First-principles data

Compound  Symmetry  System  Functional  Remark  Result  experimental value
TiSe2  P63mc  at 4 GPa  GFN1-xTB (tight binding)  -  volume 19 Å³/atom  TiSe2 (P-3m1) at ambient pressure: volume = 21.60 Å³/atom (diffraction)
AgInSe2 (AISe)  R-3m  uniaxial strain ε = +1% along [11-20]  DFT (PBEsol)  -  density of states within about 0.2 eV of the Fermi level 0.369 states/eV per atom; mean Fermi velocity 4.725 10⁵ m/s; energy relative to the unstrained cell 0.395 meV/atom; uniaxial stress, positive in tension 0.693 GPa  -
HfPdNiAl  F-43m  -  LDA (VWN)  doubtful: it includes the strain energy of another functional's geometry  energy relative to the P-3m1 structure 42.01 meV/atom  -
Mn2Ru3Pt2Ni3  P4/mmm  -  DFT (LDA)  -  net magnetic moment 0.5 μB/atom  -
Cs3Cl2Br  P-3m1  -  DFT (PBEsol)  without LO-TO splitting  highest zone-center phonon frequency 135 cm-1  -
NaHO  P4/nmm  -  r2SCAN+D4  -  volume 10 Å³/atom  NaHO (P21/m): volume = 10.98 Å³/atom (diffraction)
Sr3Sb2P  P-62m  -  SCAN  doubtful: it includes the strain energy of another functional's geometry  formation energy -1.1 eV/atom  -
La2GeCl2  R-3m  +1.6% biaxial strain in the (0001) plane  PET-MAD-S 1.6+D3(BJ) (machine-learned potential)  -  energy relative to the unstrained cell 3.592 meV/atom; mean in-plane stress, positive in tension 1.165 GPa  -
Ca2LaRuO6  P-1  -  MACE-MPA-0+D3(BJ) (machine-learned potential)  doubtful  lowest optical phonon at the zone centre (negative if imaginary) 79.10 cm⁻¹  -
CrHgO2  R-3m  up-up-down-down antiferromagnetic order  DFT (r2SCAN)  -  calculated band gap 0.0 eV  -
CuMnO2  P-1  (001) in-plane biaxial strain of +2%  DFT (PBEsol)  -  volume 11 Å³/atom  unstrained CuMnO2 (C2/m): volume = 11.38 Å³/atom (diffraction)
SrCd2As2  P-3m1  +1.6% uniaxial strain along [0001], other dimensions held  DFT (r2SCAN)  without LO-TO splitting  highest zone-center phonon frequency 163 cm-1  -